- Cs2TiBr4Cl2 (space group No. 139): PET-OMAD-S+D3(BJ) (machine-learned potential) atomic volume 29.2 Å³ per atom
- ordered YRh2Al0.5Ga1.5 (space group No. 38): MACE-MPA-0 (machine-learned potential) atomic volume 18.1 Å³ per atom
- Au2Ag2In3Sn5 (space group No. 42): HISS calculated band-gap energy 0.00 eV
- Ca3W2N6 (space group I4/mmm), -1.2% biaxial strain in the (001) plane: PBEsol atomic volume 13.1 Å³ per atom
- Al4NSb3 (space group No. 121), uniaxially strained by +1.5% along [110]: r2SCAN E_strained − E_unstrained 1.704 meV atom⁻¹, σ (uniaxial, tension positive) 1.570 GPa
- In4Al3NP6 (space group No. 160): r2SCAN formation energy -0.36 eV per atom
- TiAgAu (space group I4mm): PET-OMat-S (machine-learned potential) (remark: without LO-TO splitting) highest Γ-point phonon frequency 213 1/cm
- NaLuO2 (space group P63/mmc), +1% uniaxial strain along [1-100]: PET-OMAD-S (machine-learned potential) atomic volume 13.0 Å³ per atom
- LaY2Cu3O6 (space group No. 12): PBEsol one-third of the trace of the high-frequency dielectric tensor 5.040, n∞ (orientational average) 2.245
- Cu3Pt (space group R-3m): PET-OMat-S (machine-learned potential) formation energy -0.04 eV per atom [experiment: Cu3Pt (Pm-3m): formation enthalpy -43.19 kJ/mol (powder, direct synthesis calorimetry)]
- W5MoAl2 (space group P-4m2): EAM (force field) (remark: without LO-TO splitting) highest Γ-point phonon frequency 307 1/cm
- CrFeCoSi (space group No. 216): r2SCAN magnetic moment 0.75 μB/atom [experiment: CrFeCoSi (alloy, Fm-3m): saturation moment per atom 0.705 μB (saturation magnetization)]